Computed values

Compound  Space group  System  experiment  Functional  Remark  Result
Bi3GaSe3Te3  -  sheet, on the lattice of Bi3SbSe3Te3  -  HSE  -  calculated band gap 1.12 eV
As<sub>2</sub>Ga<sub>2</sub>Sr  P2<sub>1</sub>/c  (001) biaxial strain, ε<sub>∥</sub> = -3%, ε<sub>⊥</sub> = 0  -  HSE06@PBE  doubtful: the k-points may have missed a band edge, or a crossing of bands  calculated lowest direct band-gap energy E<sub>dir</sub> 1.891 eV
La<sub>4</sub>PbSb<sub>2</sub>  I-42d  +1.6% biaxial strain parallel to (001)  -  GGA-PBE  -  a-axis length 9.932 Å; c 9.694 Å; crystal density 6.991 g/cm³; mean distance to the closest neighbouring atom 3.245 Å; distance from lanthanum to the closest atom in its first coordination shell 3.231 Å; largest La–ligand distance in the first coordination shell 3.858 Å
NbWMo2S8  Pmm2  -1% biaxial strain in the (010) plane  -  GFN1-xTB (tight binding)  doubtful: it relaxed to a cell whose proportions differ from the given one's by over 8%  electronic DOS in a window of about ±0.4 eV centered on the Fermi energy 0.286 states/eV per atom; strain energy per atom 1.828 meV/atom; average in-plane stress (σ<sub>xx</sub> + σ<sub>yy</sub>)/2 (tensile > 0) -1.932 GPa
L12 InLa<sub>3</sub>  -  -1% biaxial strain parallel to (110)  -  GGA-PBE  -  wavenumber of the lowest-lying optical phonon at the Brillouin zone centre (negative if imaginary) 39.67 cm-1
Fe<sub>2</sub>Ni  Cmme  -  -  MACE-MPA-0 (machine-learned potential)  -  wavenumber of the lowest-lying optical phonon at the Brillouin zone centre (negative if imaginary) 44.76 cm-1
BrFPb  P4/nmm  -  -  GGA-PBEsol  -  average electron effective mass 0.45 m₀
SSeZn<sub>2</sub>  P-4m2  -  -  GGA-PBEsol  -  volume per atom 20.7 Å^3/atom
Ni<sub>2</sub>PdRuSi<sub>8</sub>  P4/mmm  -  -  PET-OMat-S (machine-learned potential)  without LO-TO splitting  ω<sub>max</sub>(Γ) 400 cm-1
SiSe2  I-42d  on the lattice of GeSe2  unstrained SiSe2 (phase not stated): band gap 2.4 eV  GGA-PBE  -  calculated band gap 2.42 eV
CdMg<sub>2</sub>Te<sub>4</sub>Zn  P3m1  P3m1 ordering, 20% unlike pairs  -  HSE06+D3(BJ)  -  calculated band gap 2.05 eV
IrMnCoSi  F-43m  -  -  MACE-MPA-0 (machine-learned potential)  -  shear modulus (VRH average) 69.08 GPa; E<sub>Hill</sub> 188.1 GPa; C<sub>11</sub> 270.2 GPa; C<sub>12</sub> 205.2 GPa; C<sub>44</sub> 113.8 GPa; VRH Poisson's ratio 0.362
FLi<sub>2</sub>  P-3m1  +0.8% [11-20] uniaxial strain  -  GGA-PBE  -  strain energy per atom 0.162 meV/atom; uniaxial stress (+ tensile, − compressive) 0.514 GPa
NbO2  I41/amd  +3% biaxial strain in the (001) plane  unstrained NbO2 (I41/a): density 5.9 g/cm³ (single crystal, 293 K)  GGA-PBEsol  -  a-axis length 4.122 Å; c 8.627 Å; crystal density 5.660 g/cm³; mean distance to the closest neighbouring atom 2.062 Å; distance from niobium to the closest atom in its first coordination shell 2.062 Å; largest Nb–ligand distance in the first coordination shell 2.110 Å
Ni4GeSi  Pmn21  -1% uniaxial strain along [010]  -  GGA-PBEsol  -  electronic DOS in a window of about ±0.4 eV centered on the Fermi energy 0.443 states/eV per atom; strain energy per atom 0.429 meV/atom; uniaxial stress (+ tensile, − compressive) -1.516 GPa
GeSi<sub>6</sub>Sn  Pm  -0.75% [010] uniaxial strain  -  PET-MAD-S 1.6 (machine-learned potential)  -  strain energy per atom 0.491 meV/atom; uniaxial stress (+ tensile, − compressive) -0.917 GPa
famatinite (Cu<sub>3</sub>S<sub>4</sub>Sb)  -  -1.5% biaxial strain parallel to (100)  unstrained Cu3S4Sb (famatinite, I-42m): density 4.66 g/cm³ (calculated from X-ray cell); unstrained Cu3S4Sb (tetragonal famatinite, I-42m): a = 5.384, c = 10.762 Å (ceramic, 300 K, powder XRD)  r²SCAN  -  c 10.58 Å; crystal density 4.777 g/cm³; mean distance to the closest neighbouring atom 2.297 Å; distance from sulfur to the closest atom in its first coordination shell 2.276 Å; largest S–ligand distance in the first coordination shell 2.432 Å; out-of-plane strain normal to (100) 1.910 %
Ag<sub>2</sub>AuSb  P3m1  -  -  GGA-PBE  -  electronic DOS in a window of about ±0.2 eV centered on the Fermi energy 0.366 states/eV per atom; free-carrier plasma energy averaged over all directions 7.890 eV; in-plane Drude plasma frequency 8.281 eV; Drude plasma energy ħω_p along the c axis 7.045 eV; resistivity–mean free path product in the basal plane 8.952 10⁻¹⁶ Ω m²
CPH<sub>6</sub>F  -  2D sheet  -  GGA-PBEsol  -  a-axis length 5.188 Å; thickness d from the bottommost to the topmost atom 2.599 Å
SnTe<sub>4</sub>Zr  -  2D sheet, uniaxial ε = +2.4% along the shortest lattice translation  -  DFT-LDA  -  electronic DOS in a window of about ±0.2 eV centered on the Fermi energy 0.338 states/eV per atom; strain energy per atom 3.552 meV/atom; uniaxial stress (tension positive) 1.075 N/m
cobalt rhodium oxide (CoRh<sub>2</sub>O<sub>4</sub>)  Fd-3m  -  -  PBEsol+U  doubtful  hole effective mass m<sub>h</sub>* harmonically averaged over directions 2.821 m₀
V2Cl  C222  -  -  GGA-PBE  -  volume per atom 15.1 Å^3/atom
PbS<sub>6</sub>Ti<sub>2</sub>Zr  P4/mmm  -  -  GGA-PBE  doubtful  electronic DOS in a window of about ±0.2 eV centered on the Fermi energy 0.624 states/eV per atom
anhydrite (anhydrous calcium sulfate)  -  -  -  r²SCAN  -  wavenumber of the lowest-lying optical phonon at the Brillouin zone centre (negative if imaginary) 60.62 cm-1
lead ferrotantalate (Pb<sub>2</sub>FeTaO<sub>6</sub>)  P4/mmm  -  -  GGA-PBEsol  not the ground state  ΔH<sub>f</sub> -1.78 eV per atom
SSe<sub>3</sub>Sn<sub>2</sub>  -  2D sheet, cell parameters taken from W<sub>2</sub>SSe<sub>3</sub>  -  HSE  doubtful: a control may not isolate what it is meant to, or may not be quite as described  calculated band gap 0.00 eV
ZnSiO3  Ibam  +2% biaxial strain in the (100) plane, other dimensions held  -  GGA-PBE  -  calculated lowest direct band-gap energy E<sub>dir</sub> 3.460 eV
Al<sub>2</sub>Sn<sub>2</sub>Sr<sub>3</sub>  Immm  +4.5% biaxial strain parallel to (001)  -  GGA-PBEsol  -  calculated band gap 0.00 eV
AlB3P4  P-43m  +1.5% uniaxial strain along [111]  -  PW91  -  average electron effective mass 0.38 m₀
C<sub>2</sub>CuN<sub>2</sub>S<sub>2</sub>  P-1  -  -  r2SCAN+rVV10  -  electronic DOS in a window of about ±0.2 eV centered on the Fermi energy 0.224 states/eV per atom
Mo<sub>4</sub>W<sub>3</sub>  R3m  +1.5% [0001] uniaxial strain  -  EAM (force field)  -  volume per atom 15.9 Å^3/atom
InLiOTe  Pmm2  (001) biaxial strain, ε<sub>∥</sub> = +1.6%, ε<sub>⊥</sub> = 0  -  DFT-LDA  -  mean distance to the closest neighbouring atom 2.281 Å; distance from oxygen to the closest atom in its first coordination shell 2.125 Å; largest O–ligand distance in the first coordination shell 2.132 Å